Computed values

PBE gives a nanosheet of TaSTe (+2% in-plane biaxial strain) a density of states within about 0.2 eV of the Fermi level of 0.784 states/eV per atom, an energy relative to the unstrained cell of 7.646 meV/atom and a mean in-plane stress, positive in tension of 1.732 N/m.
PET-OMat-S (machine-learned potential) predicts that Mg3SbH3 [Pm-3m, cubic] has a shear modulus (Hill average) of 25.45 GPa, a Young's modulus (Hill average) of 63.20 GPa, an elastic constant C11 of 83.35 GPa, an elastic constant C12 of 19.49 GPa and an elastic constant C44 of 21.85 GPa.
LDA+U predicts that tetragonal FeBiO3 (+1.6% isotropic strain within the (001) plane) has an electron effective mass of 0.32 m_e.
PBE predicts that PbAuYMg [F-43m, cubic] has a volume of 23.7 Å³/atom.
PET-OMat-S+D3(BJ) (machine-learned potential) predicts that KNaNiF4 [Fmm2] (-1% biaxial strain in the (110) plane) has an energy relative to the unstrained cell of 0.818 meV/atom and a mean in-plane stress, positive in tension of -0.963 GPa.
PBE gives Ru3VHf2As3 [Ima2, orthorhombic] a lattice constant a of 7.560 Å, a lattice constant b of 11.14 Å and a lattice constant c of 6.734 Å.
SevenNet-0 (machine-learned potential) predicts that AuCo2 [I4/mmm, tetragonal] has a bulk modulus of 121 GPa.
As measured, unstrained GaS (hexagonal (lamellar), P63/mmc) has a density of 3.86 g/cm³. As measured, unstrained GaS (hexagonal, P63/mmc) has a = 3.57, c = 15.4 Å. PBE+D3(BJ) gives beta-GaS (-1% isotropic strain within the (0001) plane) a lattice constant a of 3.570 Å, a lattice constant c of 15.54 Å, a density of 3.942 g/cm³, a mean distance to the nearest neighbour of 2.345 Å, a shortest distance from Ga to its first shell of neighbours of 2.345 Å and a longest distance from Ga to its first shell of neighbours of 2.454 Å.
When CuInO2 (R-3m) is measured, the volume is 13.60 Å³/atom (diffraction). rev-vdW-DF2 gives 2H-CuInO2 [P63/mmc] a volume of 14.3 Å³/atom.
PBE gives AlNb4C3 MAX phase (under 8 GPa pressure) a density of states within about 0.4 eV of the Fermi level of 0.292 states/eV per atom.
PET-OMat-S (machine-learned potential) predicts that Ga2MnRu [P4/mmm, tetragonal] (under 6 GPa pressure) has a volume of 13.4 Å³/atom.
When FeSrO2 (P4/mmm) is measured, the volume is 13.84 Å³/atom (diffraction). PBE gives infinite-layer FeSrO2 a volume of 13.5 Å³/atom.
rev-vdW-DF2 gives SnSTe [P-6m2, hexagonal] (in the WSTe lattice) a density of states within about 0.4 eV of the Fermi level of 0.504 states/eV per atom.
PET-OMat-S (machine-learned potential) gives cubic BaZrO3 [Pm-3m] (at 8 GPa, started as R3m) an enthalpy relative to the Pm-3m structure of -0.68 meV/atom.
PBE+D3(BJ) predicts that GaIn2Sb2As [Imm2, orthorhombic] has a bulk modulus of 47 GPa.
PET-OMat-S (machine-learned potential) predicts that V4TaN5 [P-6m2, hexagonal] has a lowest optical phonon at the zone centre (negative if imaginary) of 110.7 cm⁻¹.
PET-OMAD-S (machine-learned potential) predicts that HgMgS2 [Cm] has a formation energy of -0.80 eV/atom.
PBE+D3(BJ) gives ZrTe2 [P-3m1, trigonal] a lowest optical phonon at the zone centre (negative if imaginary) of 101.1 cm⁻¹.
PET-OMAD-S (machine-learned potential) predicts that Zr2Si4C3Ge3 [P3m1, trigonal] has a lowest optical phonon at the zone centre (negative if imaginary) of 36.08 cm⁻¹.
HSEsol predicts that SiGe9 [Imm2, orthorhombic] (-1.5% isotropic strain within the (100) plane) (remark: doubtful: the step to a band edge, which was taken from another method's bands, may not hold here) has a computed smallest direct gap of 1.028 eV.
When unstrained Li8SnO6 (R-3) is measured, a = 5.461, c = 15.278 Å (neutron diffraction). PBEsol gives Li8SnO6 [R-3] (-2% biaxial strain in the (10-10) plane) a lattice constant c of 14.97 Å, a density of 3.510 g/cm³, a mean distance to the nearest neighbour of 1.904 Å, a shortest distance from O to its first shell of neighbours of 1.840 Å, a longest distance from O to its first shell of neighbours of 2.123 Å and a strain normal to the (10-10) plane of 1.381 %.
PBEsol predicts that hexagonal La2O2S [P-3m1] (+1.2% uniaxial strain along [0001]) has a hole mass (harmonic mean over directions) of 1.452 m_e, an energy relative to the unstrained cell of 1.006 meV/atom and a uniaxial stress, positive in tension of 1.496 GPa.
LDA gives berndtite (SnS2) [P-3m1, trigonal] a volume of 21.4 Å³/atom.
PBE gives Zr2ScNaO6 [I-42m, tetragonal] a formation energy of -3.04 eV/atom.
PBE+U gives AlInCo3O6 [Cm, monoclinic] a formation energy of -1.94 eV/atom.
LDA+SOC predicts that NaAs [P4/mmm, tetragonal] has a mean Fermi velocity of 10.96 10⁵ m/s.
PBE gives MoRhNi2 [P3m1] a density of states within about 0.2 eV of the Fermi level of 1.326 states/eV per atom and a mean Fermi velocity of 2.573 10⁵ m/s.
PET-OMat-S (machine-learned potential) predicts that CSiO4 [I4_1md, tetragonal] (uniaxial [110] strain of +2.4%) has a volume of 9.9 Å³/atom.
RPBE gives Zr2HfO6 [P-3m1, trigonal] a hole mass (harmonic mean over directions) of 0.725 m_e.
MACE-MPA-0+D3(BJ) (machine-learned potential) predicts that Ga2InScO6 [P-3m1, trigonal] (-3% isotropic strain within the (10-10) plane) has a volume of 11.1 Å³/atom.
PBE gives Ni5Mn2P7 [Cmc2_1, orthorhombic] a volume of 12.2 Å³/atom.
HSE06@PBE predicts that Al3In2Y3N8 [Cm, monoclinic] (-2.4% isotropic strain within the (001) plane) has a computed smallest direct gap of 2.563 eV.